At the r²SCAN level, KSc3O5 (potassium scandium oxide) (space group Pnma, orthorhombic) shows a compression modulus of 87 GPa.

At the r2SCAN+rVV10 level, SbAs3S4F6 (space group Pbcm) shows a compression modulus of 15 GPa.

At the r2SCAN+rVV10 level, Cs3Ta18W12Sn2Sb4 (space group C2/m) shows a compression modulus of 70 GPa.

At the r²SCAN level, Al2O3 (aluminum oxide) (space group P-31m, trigonal) shows a compression modulus of 88 GPa. When Al2O3 (R-3c) is measured, the bulk modulus is 253.5 GPa (295 K, Voigt-Reuss-Hill average of measured elastic constants).

At the r²SCAN level, Ti2Mo2Al (space group R-3m) shows a compression modulus of 160 GPa.

At the r2SCAN+rVV10 level, Na2Sc2Hg3 (space group I4/mmm) shows a compression modulus of 27 GPa.

At the r2SCAN+rVV10 level, K2ZnSe2 (potassium zinc selenide) (space group Ibam, orthorhombic) shows a compression modulus of 27 GPa.

According to r2SCAN+U, Cu2As2O7 (space group C2/c) has a compression modulus of 77 GPa.

At the r²SCAN level, Co3IrSi8 (cobalt iridium silicide) (space group Pm-3m, cubic) shows a compression modulus of 201 GPa.

According to r2SCAN+rVV10, CsRbNa2HfO4 (space group Ima2) has a compression modulus of 36 GPa.

According to r²SCAN, Rh3CuGa2 (space group P-3m1) has a compression modulus of 214 GPa.

At the r²SCAN level, Sc2TeSe (space group Fd-3m, cubic) shows a compression modulus of 76 GPa.

At the r²SCAN level, K3Sr5Ge4Ta4O24 (space group P-43m, cubic) shows a compression modulus of 196 GPa.

At the r²SCAN level, ZrMnGe (space group P4/nmm) shows a compression modulus of 120 GPa.

At the r2SCAN+rVV10 level, NdCoGe (neodymium cobalt germanide) (space group P4/nmm, tetragonal) shows a compression modulus of 80 GPa.

At the r²SCAN level, Ta11WB6 (tantalum tungsten boride) (space group Cm, monoclinic) shows a compression modulus of 265 GPa.

At the r²SCAN level, Y3NbO7 (yttrium niobium oxide) (space group Imma, orthorhombic) shows a compression modulus of 154 GPa.

At the r²SCAN level, CaLaN3 (calcium lanthanum nitride) (space group Cmcm, orthorhombic) shows a compression modulus of 92 GPa.

At the r2SCAN+rVV10 level, Sn3Pb7Au3Pt7Zr4Sc3Th3 (space group P3m1, trigonal) shows a compression modulus of 102 GPa.

According to r²SCAN, Li2Zn3Sn2S8 (lithium zinc tin sulfide) (space group P-4, tetragonal) has a compression modulus of 46 GPa.

According to r2SCAN+rVV10, VCuKRbSe4 (space group P2/c, monoclinic) has a compression modulus of 22 GPa.

At the r2SCAN+rVV10 level, SbPS3 (space group P21/c, monoclinic) shows a compression modulus of 20 GPa.

At the r2SCAN+rVV10 level, LaCa3AsTe2Se (space group R3m, rhombohedral) shows a compression modulus of 49 GPa.

At the r²SCAN level, TiCoB3 (titanium cobalt boride) (space group Cmcm, orthorhombic) shows a compression modulus of 280 GPa.